compound & symmetry & case & functional & remark & result & experiment \\
\hline
W-Ni compound W₂Ni & Cmmm & on the lattice of W2Mo & GGA-PBEsol & - & lowest optical phonon at the zone centre (negative if imaginary) -55.65 cm⁻¹ & - \\
Ba-Mg-Bi compound BaMg₂Bi₂ & I4/mmm & - & HSE06 & - & computed band gap 0.6 eV & - \\
Pt1 S1 Sn1 Te3 & P3m1 & - & rVV10 & without LO-TO splitting & highest zone-center phonon 208 cm-1 & - \\
Al1 Ga3 P3 Sb1 & R3m & - & HSE06 & - & formation energy -0.4 eV/atom & - \\
Al5 As2 P2 Sb1 & R3m & - & LDA & - & formation energy -0.4 eV/atom & - \\
Sn2STe & R-3m & - & GGA-PBEsol & - & volume 27 Å³/atom & - \\
zirconium titanium silicide (Zr₃TiSi₄) & Pm & - & r²SCAN+SOC & - & computed band gap 0.0 eV & - \\
tin zirconium chloride (SnZrCl₆) & R3̄ & - & AM05 & - & lowest optical phonon at the zone centre (negative if imaginary) 43.21 cm⁻¹ & - \\
calcium nickel oxide (Ca₃Ni₂O₅) & Immm & - & r²SCAN-L & - & density of states within about 0.2 eV of the Fermi level 0.327 states/eV per atom; spin polarisation near the Fermi level -32.56 %; largest spin moment on one atom 0.116 μB & - \\
Cd2 Mg1 S2 Te1 & Imm2 & - & r²SCAN & - & volume 28 Å³/atom & - \\
Ir-Zn compound IrZn₆ & Fm3̄m & - & HISS & - & density of states within about 0.2 eV of the Fermi level 0.210 states/eV per atom & - \\
zinc-blende InP & F-43m & +2.4% shear strain between [110] and [001] & GGA-PBEsol & doubtful & mean lattice thermal conductivity at 300 K 60.28 W/(m K); mean lattice thermal conductivity at 300 K with a single isotope of each element 60.87 W/(m K) & InP (F-43m): thermal conductivity 0.68 W/(cm K), or 68 W/(m K) (300 K, n-type) \\
Mo3 S3 Se2 Te1 & P3m1 & - & r²SCAN+rVV10 & - & density of states within about 0.2 eV of the Fermi level 0.393 states/eV per atom & - \\
W-Cu-Ag compound W₁₀CuAg & Immm & - & HISS & - & computed band gap 0.0 eV & - \\
AgGaTe2 & I-42d & - & r²SCAN & - & volume 31 Å³/atom & volume 29.51 Å³/atom (diffraction) \\
Ta-Ag compound Ta₃Ag & Pm3̄n & - & HSE12 & - & density of states within about 0.2 eV of the Fermi level 1.096 states/eV per atom & - \\
Fe3GaAl2 & P4/mmm & -1.2% biaxial strain in the (001) plane & GGA-PBEsol & - & volume 11 Å³/atom & - \\
N1 S1 Zr2 & P6₃/mmc & - & GGA-PBEsol & without LO-TO splitting & highest zone-center phonon 546 cm-1 & - \\
strontium nickel copper silicide (SrNiCuSi) & R3m & on the lattice of SrNiCuGa & HSE06 & - & density of states within about 0.2 eV of the Fermi level 0.404 states/eV per atom; mean Fermi velocity 6.286 10⁵ m/s & - \\
1T-HfSe2 & P-3m1 & +1% uniaxial strain along [0001] & HSE06+D3(BJ) & - & computed band gap 1.2 eV & unstrained HfSe2 (1T octahedral layered, P-3m1): band gap 1.13 eV \\
Cd2 Pb1 Se1 Te2 & Cm & -0.75% uniaxial strain along [010] & r²SCAN & - & lattice constant a 15.46 Å; lattice constant b 4.505 Å; lattice constant c 6.671 Å; density 5.845 g/cm³; mean distance to the nearest neighbour 2.781 Å; shortest distance from Te to its first shell of neighbours 2.837 Å & - \\
Ge3N4 & P31c & +2.4% uniaxial strain along [11-20] & r²SCAN & - & lattice constant a 8.217 Å; lattice constant c 5.910 Å; density 5.184 g/cm³; mean distance to the nearest neighbour 1.836 Å; shortest distance from Ge to its first shell of neighbours 1.824 Å; longest distance from Ge to its first shell of neighbours 1.863 Å & unstrained Ge3N4 (P31c): a = 8.202, c = 5.941 Å (powder); unstrained Ge3N4 (α, P31c): density 5.25 g/cm³ \\
titanium tungsten ruthenium carbide (TiWRuC) & P6̄m2 & - & SevenNet-l3i5 (machine-learned potential) & - & lowest optical phonon at the zone centre (negative if imaginary) 45.87 cm⁻¹ & - \\
Hf3Pd2 & I4/mmm & - & GGA-PBEsol & - & volume 19 Å³/atom & - \\